Calculated properties

CeMo₂CSi₂ [P4/mmm, tetragonal], neutral Ce-site vacancy, simulation box of 24 atoms | HSE03 | electronic DOS in a window of about ±0.4 eV centered on the Fermi energy: 0.476 states/eV per atom
BaPdGa [P6₃/mmc, hexagonal] | GGA-PBEsol | electronic DOS in a window of about ±0.4 eV centered on the Fermi energy: 0.764 states/eV per atom
Mg2Ga [P63/mmc], (0001) surface, 7.2 Å film | vdW-DF2 | E_vac − E_F: 3.84 eV
Ca₂Pt₃CuAl₄ [C222, orthorhombic], Ga atom occupying an Al lattice site (site 1 of 3), 1/12 substitution | r²SCAN | energy of substitution: 0.38 eV
CsKSiH₆ [F-43m, cubic], (110) surface plane, thickness t = 11.4 Å | LDA | IP: 4.29 eV
LaCuGa [P-62m, hexagonal], (10-10) surface plane, thickness t = 18.2 Å | PET-OMAD-S (machine-learned potential) | surface energy σ: 1.02 J/m2
TiVWSi6 [P2], neutral Ti vacancy, 36-atom cell | r²SCAN | average outward movement of the atoms coordinating the defect site: -0.067 angstrom | maximum change in position of a host atom: 0.140 angstrom
Ba₂MgB₂S₆ [C2/m, monoclinic] | GGA-PBEsol | lowest zone-centre optic mode frequency (negative when imaginary): 53.92 cm⁻¹
Na2MgIrO4 [P2/m] | MS-B86bl | electronic DOS in a window of about ±0.4 eV centered on the Fermi energy: 0.375 states/eV per atom | spin polarization P close to the Fermi level: -46.77 % | highest spin moment of any atom: 0.607 Bohr magnetons
KCuO2 [Cmcm], (100) surface, 8.9 Å film | HSE06 | average nearest-neighbor distance ⟨d_NN⟩: 2.007 angstrom | extent of the slab's atomic coordinates along the surface normal: 6.719 angstrom | minimum interatomic distance: 1.806 angstrom
4H-BaRuO₃ [P6₃/mmc, hexagonal], Bi atom occupying a Ru lattice site, 1/8 substitution | GGA-PBEsol | energy of substitution: 0.95 eV
BiBr3 [R-3] | SCAN+rVV10 | volume per atom: 35.0 A^3/atom; vs lab value: BiBr3 (C2/m): volume 36.37 Å³/atom (diffraction)
MnFeSi2 [P4/mmm], neutral Fe vacancy, 32-atom cell | r²SCAN (remark: doubtful) | average outward movement of the atoms coordinating the defect site: -0.041 angstrom | maximum change in position of a host atom: 0.041 angstrom
URhAl [P-62m, hexagonal], Ni atom occupying a Rh lattice site (next to 6 Al and 3 U), 1/9 substitution | r²SCAN (remark: doubtful) | energy of substitution: 0.94 eV
BaCaZnP₂ [Cmc2₁, orthorhombic], (100) surface plane, thickness t = 4.2 Å | PET-OMat-S (machine-learned potential) | surface energy σ: 0.62 J/m2
TiGeO₄ [P2/c, monoclinic], Sb atom occupying a Ti lattice site, 1/4 substitution | HSE06 (remark: doubtful) | M_tot per cell: 0.000 Bohr magnetons | highest spin moment of any atom: 0.000 Bohr magnetons